DFT results

rock-salt silver monofluoride (Fm-3m), -1% (110) biaxial strain / DFT (r2SCAN) (remark: doubtful) / D(E) averaged from about 0.2 eV below to about 0.2 eV above E$_F$: 0.093 states/eV per atom
MnVAs$_2$ (P-3m1), cell parameters taken from MnVSb$_2$ / DFT (PBE) / D(E) averaged from about 0.2 eV below to about 0.2 eV above E$_F$: 0.956 states/eV per atom / average Fermi velocity: 2.452 10⁵ m/s / spin polarization near the Fermi level: 51.86 % / largest atomic spin magnetic moment: 3.561 μ_B
ZnGa2O4, sheet / DFT (PBEsol) / electron affinity: 4.97 eV
CoAl (cobalt aluminide) (R-3m) / DFT (PBE) / spin polarization near the Fermi level: -42.29 % / largest atomic spin magnetic moment: 1.390 μ_B / direction-averaged Drude plasma frequency: 5.384 eV / free-carrier plasma energy in the ab plane: 5.436 eV / Drude plasma energy ħω_p along the c axis: 5.277 eV / mean ρ$_0$ × λ over crystal directions: 9.867 10⁻¹⁶ Ω m²
CoNiSi2 (Pmn21), -0.5% biaxial strain in the (100) plane / GFN1-xTB (tight binding) / strain energy: 0.452 meV atom⁻¹ / direction-averaged in-plane stress σ$_{ip}$ (positive for tension): -0.814 GPa
SnGe (Imm2), +1% (010) biaxial strain / PET-OMAD-S (machine-learned potential) / V/N: 28.9 Å^3/atom
MoSi2C3 (Imm2), -1.5% uniaxial strain along [100] / DFT (PBE) / a-axis lattice constant: 3.007 Å / length of lattice vector b: 9.669 Å / length of lattice vector c: 4.653 Å / mass density: 4.619 g/cm^3 / mean distance to the closest neighbouring atom: 1.909 Å / minimum distance from Si to its nearest neighbors: 1.878 Å
Cu2S (Pn-3m), +3% biaxial strain in the (001) plane / DFT (PBEsol) / V/N: 19.5 Å^3/atom [observed: unstrained Cu2S (P43212): volume = 15.02 Å³/atom (diffraction)]
InGaSb$_2$ (P3m1), under uniaxial strain of -1.5% in the [1-100] direction / DFT (PBE) / a-axis lattice constant: 4.488 Å / length of lattice vector c: 7.494 Å / mass density: 5.384 g/cm^3 / mean distance to the closest neighbouring atom: 2.736 Å / minimum distance from In to its nearest neighbors: 2.811 Å / distance from In to its farthest first-shell neighbor: 2.871 Å
Ta$_2$SSe$_3$ (P3m1) / DFT (LDA) / D(E) averaged from about 0.2 eV below to about 0.2 eV above E$_F$: 0.780 states/eV per atom
MgPb$_2$S$_2$Se (Imm2) / GLLB-SC / directional harmonic mean hole mass ⟨1/m$_h$*⟩⁻¹: 0.365 m₀
Ga$_3$AlP$_4$ (Pmm2), under uniaxial strain of -3% in the [001] direction / GFN1-xTB (tight binding) / V/N: 22.0 Å^3/atom